Calculated properties

compound  symmetry  case  theory  remark  volume [Å³ per atom]  measured
Cu2NiBa  R3m, #160  -  DFT (r2SCAN)  -  20.5  -
C13H16Ru  P-1, #2  -  SCAN+rVV10  doubtful: the cell isn't fully relaxed  8.1  volume 8.54 Å³/atom (100 K, diffraction)
Bi2S3  P31c  -  PET-OMAD-S (machine-learned potential)  -  24.9  Bi2S3 (Pnma): volume 24.91 Å³/atom (diffraction)
Ni2Co3Rh  Amm2, #38  ε_biax = -2.4% in the (001) plane  MACE-MPA-0 (machine-learned potential)  -  11.3  -
Co3NiB2  Fmm2, #42  -  DFT (r2SCAN)  -  8.6  -
nitrogen  P6_3/mmc, #194  ε_biax = -2% in the (0001) plane  rev-vdW-DF2  doubtful: two programs disagree under rev-vdW-DF2  21.3  -
calcium scandate  Pnma, #62  uniaxial strain ε = +3% along [010]  PET-OMAD-S (machine-learned potential)  -  11.7  unstrained CaSc2O4 (Pnma): volume 11.80 Å³/atom (diffraction)
AlInB2P4  P3m1, #156  -  PET-MAD-S 1.6 (machine-learned potential)  -  16.9  -
PbSnTe2  P4/mmm  -  PET-OMat-S (machine-learned potential)  -  34.3  -
C10H7F2N3O  P-1  at 0.5 GPa  HSE06+D3  -  9.8  C10H7F2N3O (P-1) at ambient pressure: volume 10.66 Å³/atom (294 K, diffraction)
GaAl4P2As3  I-4m2  -  r²SCAN+D3(BJ)  -  21.6  -
InCuCl4  C2/m, #12  -  optB88-vdW  -  23.6  -
CoAuO2  P6_3/mmc, #194  uniaxial strain ε = -1.5% along [0001]  MS-PBEl  -  11.0  -
RbSeO2F  P2_1/m, #11  -  SevenNet-0 (machine-learned potential)  -  22.4  -
Sr2UCdO6  Fm-3m  -  PBEsol+U  -  15.4  -
AlIn6P7  R3m, #160  -  PET-OMAD-S (machine-learned potential)  -  24.7  -
NiRh5  P4/mmm, #123  -  PET-OMat-S (machine-learned potential)  -  13.5  -
Ni5Si  P-62m, #189  -  DFT (PBEsol)  -  10.3  -
Co3RuTa2  R-3m, #166  -  PET-OMat-S (machine-learned potential)  -  13.4  -
IrBa  Pnma, #62  -  MACE-MPA-0 (machine-learned potential)  -  31.2  -
In2B4N5P  P3m1  -  rev-vdW-DF2  -  12.7  -
Fe3Co3Pd2  P4mm  at 3 GPa  DFT (PBEsol)  -  11.8  -
Ag2ScO4  I4_1/a, #88  -  DFT (PBEsol)  -  11.3  -
CuHfSi  P6_3/mmc, #194  -  DFT (PBEsol)  -  15.1  -